TiNb2Al2 (P4/mbm), on the lattice of TiMo2Al2 by WC -> calculated VBM–CBM gap 0.00 eV
SrPdRhGe2 (I-4m2) by DFT-r2SCAN -> mean atomic volume 19.4 Å^3/atom
Zn₂P (C2/m, No. 12) by DFT-HSE06 -> calculated VBM–CBM gap 0.00 eV
Co2C (Pnnm) by r2SCAN+rVV10 -> DOS near EF (about ±0.2 eV) 0.876 states/eV per atom
LiCd2InTe3Se (Cm) by PET-MAD-S 1.6+D3(BJ) (machine-learned potential) -> bulk elastic modulus 35 GPa
Co₄Al₃GaGe₄ (I4mm, No. 107) by DFT-PBEsol (remark: without LO-TO splitting) -> ω_max(Γ) 363 cm-1
ordered W₀.₇₅Mo₀.₂₅ (P4/mmm, No. 123) by PBEsol+DMFT -> largest local d moment surviving at long times in the paramagnet 0.078 μ_B, maximum instantaneous local moment of a d shell 1.713 μ_B, ratio of the quasiparticle effective mass to the band mass 1.028
MgGaAlSeSTe₂ (P1, No. 1) by DFT-HSE06 -> calculated VBM–CBM gap 2.64 eV
Ta₄CoSi (I422, No. 97), -1.6% uniaxial strain along [110] by DFT-HSE06 -> DOS near EF (about ±0.2 eV) 0.699 states/eV per atom, total energy per atom referenced to zero strain 4.152 meV/atom, longitudinal stress in uniaxial tension (+) or compression (−) -5.392 GPa
Sr₂BN₂I (R3̄m, No. 166) by BEEF-vdW -> softest optical mode frequency at q = 0 (negative if unstable) 47.97 cm-1
ordered GeS₀.₈Te₀.₂ (I4̄m2, No. 119) by HISS (remark: doubtful: it relaxed to a cell whose proportions differ from the given one's by over 8%) -> calculated VBM–CBM gap 0.00 eV
epsilon-dititanium nitride by HISS -> mean atomic volume 11.9 Å^3/atom [lab value: volume 12.37 Å³/atom (diffraction)]
BaCO₃ (barium carbonate) (Ama2, No. 40) by HSE06+BSE -> binding energy Eb of the lowest-energy direct exciton 2.320 eV, index of refraction at 589 nm (excitons included) 1.729 [lab value: BaCO3 (witherite, Pnma): refractive index 1.6 (powder, pigment, direction-averaged)]
In₂Ga₂S₂TeSe (Pm, No. 6) by DFT-r2SCAN (remark: doubtful: it relaxed to a cell whose proportions differ from the given one's by over 8%) -> mean atomic volume 26.7 Å^3/atom
Y2MoNbSi2 (P-4m2) by OFR2 -> DOS near EF (about ±0.2 eV) 0.477 states/eV per atom, maximum local spin moment 0.114 μ_B
Zr₂VIn₃ (R3̄m, No. 166) by DFT-r2SCAN -> net spin moment 0.28 μB per atom
RhPt₂Al₂ (P3̄m1, No. 164) by AM05 -> DOS near EF (about ±0.2 eV) 0.217 states/eV per atom
SrPbSn2O6 (Imm2) by DFT-r2SCAN -> mean atomic volume 13.5 Å^3/atom
Li₂BaSe₂ (P3̄m1, No. 164) by DFT-PBEsol -> orientationally averaged effective hole mass (harmonic average) 0.533 m0, VRH shear modulus G 23.11 GPa, VRH Young's modulus 57.11 GPa, elastic modulus C11 60.51 GPa, elastic modulus C12 17.16 GPa
HfTiMoAu (P4mm, No. 99) by optB88-vdW (remark: doubtful) -> DOS near EF (about ±0.2 eV) 0.771 states/eV per atom
ScCo₃C (Pm3̄m, No. 221) by DFT (LDA) -> mean atomic volume 10.4 Å^3/atom
PtPbSbO6 (P312) by DFT-r2SCAN -> mean atomic volume 13.4 Å^3/atom
Al₄SnSb₂Te (I4̄2m, No. 121) by PET-OMAD-S (machine-learned potential) -> bulk elastic modulus 46 GPa
Ca2SSe (R-3m), -0.75% biaxial strain in the (0001) plane by DFT-PBEsol -> calculated VBM–CBM gap 1.86 eV